First-principles data

Calculations on a (100) film of Sc6CN2 (about 14 Å thick (on the ordered crystal's own axes)) with DFT-LDA yield a work function of 2.97 eV.
With r2SCAN+D3(BJ), we obtain for a neutral bromine-site vacancy (1-fold site) in TeBr$_{4}$ (#15) (30-atom simulation cell) a mean outward shift of the defect site's first shell of neighbours of -0.121 Å and a largest shift of a host atom of 0.128 Å.
With MACE-MPA-0 (machine-learned potential), we obtain for La2Yb2Se5S (Cm) (remark: doubtful: it relaxed to a cell whose proportions differ from the given one's by over 8%) a shear modulus (Hill average) of 16.27 GPa, a Young's modulus (Hill average) of 43.64 GPa, a highest zone-centre vibration of the computed cell of 233.0 cm⁻¹, a Poisson's ratio (Hill average) of 0.341, a longitudinal speed of sound in a polycrystal of 3.317 km/s and a transverse speed of sound in a polycrystal of 1.628 km/s.
Calculations on Sn$_{2}$STe(010) surface (#26) (13.8 Å slab) with HISS (remark: doubtful: the cells may differ in a second way, such as a distortion that only some of them made, so their differences needn't come from the stated change) yield a calculated band gap of 0.97 eV.
Calculations on ZrTiAs$_{2}$(11$\bar{2}$0) surface (#186) (9.2 Å slab) with DFT-LDA yield a density of states within about 0.2 eV of the Fermi level of 0.678 states/eV per atom.
With HSE06 hybrid DFT, we obtain for an aluminum atom occupying a platinum lattice site in a sheet of PtSe$_{2}$ (sublattice concentration 1/12) a work function of 6.15 eV.
Calculations on the (100) surface of Fe8Co2Si (C2/m) (13.7 Å film) with r2SCAN+rVV10 yield a net moment of 2.27 μB/atom.
With DFT (PBEsol), we obtain for MgHfBi (#69) a calculated band gap of 0.00 eV.
With HSE06 hybrid DFT, we obtain for HfFeIrGa (#216) a calculated smallest direct gap of 1.120 eV.
With SevenNet-0 (machine-learned potential), we obtain for HfPdSi (#62) a volume of 16.3 Å³/atom. As measured, HfPdSi (Pnma) has a volume of 16.05 Å³/atom (diffraction).
With r2SCAN meta-GGA, we obtain for TiNb$_{3}$C$_{3}$(11$\bar{2}$0) surface (#160) (7.7 Å slab) a mean distance to the nearest neighbour of 2.075 Å, a distance between the film's outermost nuclei of 6.239 Å and a shortest distance between two atoms of 1.988 Å.
Calculations on CuSn$_{2}$(001) surface (#62) (11.7 Å slab) with SG4 yield a work function of 4.34 eV.
With r2SCAN meta-GGA, we obtain for Ti substituting for Cd in wurtzite CdS (P63mc) (5.56% Ti) (remark: doubtful: the k-mesh, or the interpolation on it, may be too coarse) a mean distance from the doped site to its 4 nearest neighbours of 2.451 Å.
With HSE06 hybrid DFT, we obtain for a neutral indium-site vacancy in ScIn$_{2}$N$_{3}$ (#71) (30-atom supercell, referenced to the pure elements) (remark: doubtful: it includes the strain energy of another functional's geometry) a defect formation energy of 5.56 eV.
With DFT (PBEsol), we obtain for a (1 0 0)-oriented RbLi2F3 surface (Immm) (5.8-Å-thick slab) an electron affinity of 1.03 eV.
Calculations on KSrCaBiO$_{5}$ (#44) with r2SCAN meta-GGA yield an energy of formation of -2.11 eV/atom.